TlBiCl₆ [P312] | r2SCAN+D3(BJ) (remark: without LO-TO splitting) | highest zone-center phonon: 250 cm⁻¹
InS [Pnnm] | DFT (PBEsol) (remark: without LO-TO splitting) | highest zone-center phonon: 319 cm⁻¹; vs measured: highest zone-centre phonon 317.6 cm⁻¹ (single crystal, 300 K, Raman scattering)
V₂NiCu [P4/mmm] | DFT (PBEsol) (remark: without LO-TO splitting) | highest zone-center phonon: 287 cm⁻¹
CdO [P42/mnm] | r2SCAN meta-GGA (remark: without LO-TO splitting) | highest zone-center phonon: 500 cm⁻¹; vs measured: CdO (rocksalt, Fm-3m): highest zone-centre phonon 262 cm⁻¹ (infrared measurements)